Task: estimate the Stillinger-Weber (force field) result for 15R-zinc sulphide in R3m (at 3 GPa).
Answer: mean atomic volume 19.2 Å3/atom
In the lab, ZnS (15-layer polytype, R3m) at ambient pressure shows a volume of 19.85 Å³/atom (diffraction).

Q: What does rev-vdW-DF2 give for wurtzite gallium(III) arsenide (remark: doubtful: the gap is so narrow that the bands may be inverted)?
A: The mh* (harmonic average over directions) is 0.050 m₀.
Experiment gives GaAs (zincblende, F-43m) a hole mass of 0.48 m_e (298 K).

Q: What does r²SCAN give for NbW in Cmmm (on the lattice of VW)?
A: The lowest zone-center optical phonon frequency (negative if imaginary) is 208.0 cm⁻¹.

Q: What does r²SCAN give for CuPt-ordered In0.5Ga0.5Sb (+1.5% biaxial strain in the (0001) plane) (remark: without LO-TO splitting)?
A: The highest optical phonon frequency at Γ is 203 cm⁻¹.

Q: What does rev-vdW-DF2 give for ordered Mo0.5W0.5B4 in C2/m (remark: doubtful: it includes the strain energy of another functional's geometry)?
A: The formation energy per atom is -0.15 eV atom⁻¹.

Q: What does PET-OMat-S (machine-learned potential) give for HfTi2VSi4 in Pmmm?
A: The formation energy per atom is -0.42 eV atom⁻¹.

Task: estimate the GGA-PBEsol result for VNbSe4 in Cmmm (-2% biaxial strain in the (001) plane).
Answer: maximum distance from V to its first-shell neighbors 2.435 angstrom and relative change in the (001) interplanar spacing 1.741 %

Q: What does GGA-PBE give for platinum dialuminide in I4/mmm (remark: without LO-TO splitting)?
A: The highest optical phonon frequency at Γ is 424 cm⁻¹.

Task: estimate the GGA-PBEsol result for Na2Cu2TeO6 in C2/m (+1% uniaxial strain along [001]).
Answer: maximum distance from Cu to its first-shell neighbors 1.980 angstrom and mean lateral strain ε_lat -0.128 %

Q: What does SCAN give for PbZnTe2 in P-4m2?
A: The effective mass of electrons is 0.23 m₀.

Task: estimate the GGA-PBE result for SnMo2CGe2 in P3m1.
Answer: formation energy per atom 0.52 eV atom⁻¹

Task: estimate the GFN1-xTB (tight binding) result for ZrTi3O8 in Immm (+2% biaxial strain in the (001) plane).
Answer: mean atomic volume 10.1 Å3/atom